DFT results

According to DFT-PBE, niningerite (MgS) (remark: without LO-TO splitting) has a top optical phonon of 226 cm-1. In the lab, it shows a highest zone-centre phonon of 240 cm⁻¹ (infrared spectroscopy). At the DFT-PBEsol level, KCdAs (P4/nmm) (remark: without LO-TO splitting) shows a top optical phonon of 176 cm-1. According to DFT-PBEsol, CsAu (Pm-3m) (uniaxially strained by -2.4% along [001]) (remark: without LO-TO splitting) has a top optical phonon of 61 cm-1. According to PET-OMAD-S (machine-learned potential), rock salt PbSe (Fm-3m) (under 2 GPa pressure) (remark: without LO-TO splitting) has a top optical phonon of 68 cm-1. Experiment gives PbSe (Fm-3m) at ambient pressure a zone-centre TO phonon of 44 cm⁻¹ (300 K). According to DFT-PBEsol, BeZnS2 (R3m) (uniaxially strained by +0.5% along [0001]) (remark: without LO-TO splitting) has a top optical phonon of 569 cm-1. According to DFT-PBE, perovskite KZnF3 (Pm-3m) (remark: without LO-TO splitting) has a top optical phonon of 386 cm-1. In experiments on it, the highest zone-centre phonon is 440 cm⁻¹ (cubic perovskite, highest of three infrared-active f1u modes, infrared absorption). At the DFT (LDA) level, KLiSe (P4/nmm) (using the KLiTe cell parameters) (remark: without LO-TO splitting) shows a top optical phonon of 333 cm-1. According to DFT-PBEsol, Mo3ZrN4 (P-6m2) (remark: without LO-TO splitting) has a top optical phonon of 661 cm-1. At the PET-OMAD-S (machine-learned potential) level, Sr2Bi (I4/mmm) (remark: without LO-TO splitting) shows a top optical phonon of 139 cm-1. According to DFT-PBEsol, LiBaAs (P-6m2) (remark: without LO-TO splitting) has a top optical phonon of 363 cm-1. At the PET-OMAD-S (machine-learned potential) level, 2H delafossite CuInO2 (remark: without LO-TO splitting) shows a top optical phonon of 705 cm-1. Experiment gives CuInO2 (3-layer polytype, R-3m) a highest zone-centre phonon of 678 cm⁻¹ (powder, Raman). At the DFT-PBEsol level, delafossite LaCuO2 (R-3m) (under 16 GPa pressure) (remark: without LO-TO splitting) shows a top optical phonon of 736 cm-1. As measured, LaCuO2 (3-layer polytype, R-3m) at ambient pressure has a highest zone-centre phonon of 652 cm⁻¹ (powder, Raman). According to PET-OMAD-S (machine-learned potential), B2 RuTi (Pm-3m) (remark: without LO-TO splitting) has a top optical phonon of 215 cm-1. At the DFT (LDA) level, WNb (Pm-3m) (using the WMo cell parameters) (remark: without LO-TO splitting) shows a top optical phonon of 262 cm-1. According to DFT-PBEsol, Rb2HgO2 (I4/mmm) (remark: without LO-TO splitting) has a top optical phonon of 614 cm-1. At the DFT-PBEsol level, TiPd2 (I4/mmm) (remark: without LO-TO splitting) shows a top optical phonon of 214 cm-1.